- B2 BrLi: DFT (PBEsol) volume 20.8 Å³/atom [experiment: BrLi (Fm-3m): volume 20.81 Å³/atom (diffraction)]
- B2 GaRu: DFT (PBE) volume 13.9 Å³/atom [experiment: volume 13.64 Å³/atom (diffraction)]
- Sn2HfRuO6 (Fm-3m): DFT (PBEsol) volume 12.8 Å³/atom
- anti-ThCr2Si2-type BiEr<sub>2</sub>O<sub>2</sub> (I4/mmm), at 12 GPa: MACE-MPA-0 (machine-learned potential) volume 17.9 Å³/atom
- SnWSe4 (P-6m2): DFT-LDA volume 22.1 Å³/atom
- GeSiN2O (Cc), +1% uniaxial strain along [010]: MACE-MPA-0+D3(BJ) (machine-learned potential) volume 13.0 Å³/atom
- FeN<sub>3</sub>Sr<sub>3</sub> (P6<sub>3</sub>/m): DFT (PBEsol) volume 18.4 Å³/atom
- Cr<sub>2</sub>N<sub>4</sub>TiZr (Pmm2): DFT (PBEsol) volume 9.6 Å³/atom